Computed values

Pt (No. 225) / PET-MAD-S 1.6 (machine-learned potential) / cell volume per atom: 15 Å³ per atom; vs observed: volume 15.09 Å³/atom (diffraction)
Hf1 S8 Zr3 (No. 15) / GGA-PBEsol / calculated band-gap energy: 0.8 eV
MnNi2Sb (P42/mmc) / GGA-PBEsol (remark: not the ground state) / magnetic moment per atom: 1.1 μ_B/atom; vs observed: MnNi2Sb (Fm-3m): saturation moment per atom 0.8175 μB (low-temperature magnetization)
Hf1 O8 Ti2 Zr1 (No. 8), under uniaxial strain of -2% in the [010] direction / HSE / calculated direct band gap: 5.155 eV
Al2 C3 N3 Zr8 (No. 164) / MACE-MPA-0 (machine-learned potential) / cell volume per atom: 15 Å³ per atom
C2 Ta1 V1 (No. 123) / r²SCAN / formation enthalpy: -0.6 eV atom⁻¹
YSc2InN4 (P2/m), -1% uniaxial strain along [001] / GGA-PBE / unit-cell parameter a: 5.685 Å / unit cell dimension b: 3.318 Å / lattice parameter c: 5.693 Å / mass per unit volume: 5.737 g/cm3 / mean nearest-neighbour (NN) spacing: 2.289 Å / minimum distance from In to its nearest neighbors: 2.378 Å
CV2 (P-3m1), +0.75% biaxial strain in the (0001) plane / GFN1-xTB (tight binding) / softest optical mode frequency at q = 0 (negative if unstable): 147.3 cm^-1
Co4 Nb1 Ta1 (No. 216), FM ordering / GGA-PBEsol / magnetic moment per atom: 0.0 μ_B/atom
O4 Ta1 W1 (No. 119) / PET-MAD-S 1.6 (machine-learned potential) / cell volume per atom: 11 Å³ per atom
1T-HfSe2, under uniaxial strain of -1.5% in the [11-20] direction / DFT-LDA / softest optical mode frequency at q = 0 (negative if unstable): 98.17 cm^-1
Ag1 Cu1 F4 Na1 (No. 7), +2.25% shear deformation between [010] and [001] / DFT-LDA (remark: doubtful) / magnetic moment per atom: 0.1 μ_B/atom